Computed values

Ni5SbTe2 (No. 139), at a pressure of 4 GPa; LDA; volume 15 Å³/atom
Ga2S2Se (No. 9), -2% (001) biaxial strain; Hartree-Fock; volume 25 Å³/atom
AgInNa2Se2 (No. 187); LDA; volume 22 Å³/atom
IrNiPt2Ta2Zn2 (No. 21); CHGNet 0.3.0 (machine-learned potential); volume 15 Å³/atom
AlInLa6Zn4 (No. 139); r2SCAN; volume 27 Å³/atom
LaLuCo2Si2 (Imma), +1.2% uniaxial strain along [100]; r2SCAN; volume 19 Å³/atom
CrMnV4 (No. 123); PBEsol; volume 12 Å³/atom
Ag2InLaO4 (No. 164); PBEsol; volume 17 Å³/atom
HfMoS8Sn2 (No. 12); MACE-MPA-0 (machine-learned potential); volume 23 Å³/atom
GeSiTa2Ti2 (No. 99); vdW-DF-cx; volume 16 Å³/atom
AlInSb2 (No. 21); PBEsol; volume 25 Å³/atom
AuPd2Zn3 (No. 123), +0.5% (001) biaxial strain; r2SCAN; volume 15 Å³/atom
Rh5Ta3 (No. 65), -1.6% (001) biaxial strain; BEEF-vdW; volume 15 Å³/atom
wolframite-type O4ScTa, under uniaxial strain of -1% in the [100] direction; PET-OMat-S+D3(BJ) (machine-learned potential); volume 12 Å³/atom
CdO4Zn3 (No. 160), at a pressure of 3 GPa; PET-OMAD-S (machine-learned potential); volume 12 Å³/atom
BaGa2MgZn (No. 119); r2SCAN; volume 24 Å³/atom
Sm2ZnAl (P4/mmm); PET-OMat-S (machine-learned potential); volume 25 Å³/atom
MgSc2Zn (No. 225); HSE06; volume 21 Å³/atom
AlIn3S2Si2 (No. 5); MACE-MPA-0 (machine-learned potential); volume 26 Å³/atom
In2GaAlSb4 (Amm2); HISS; volume 31 Å³/atom
GeSi (No. 166), +0.75% (0001) biaxial strain; MACE-MPA-0 (machine-learned potential); volume 22 Å³/atom
Cl2Rb (No. 12); r2SCAN; volume 36 Å³/atom
Mg2GeO4 (Imma), -1% uniaxial strain along [001]; HSE06; volume 10 Å³/atom; vs lab value: unstrained Mg2GeO4 (Fd-3m): volume = 10.01 Å³/atom (diffraction)
C4Nb3Ti (No. 221); HSE06; volume 11 Å³/atom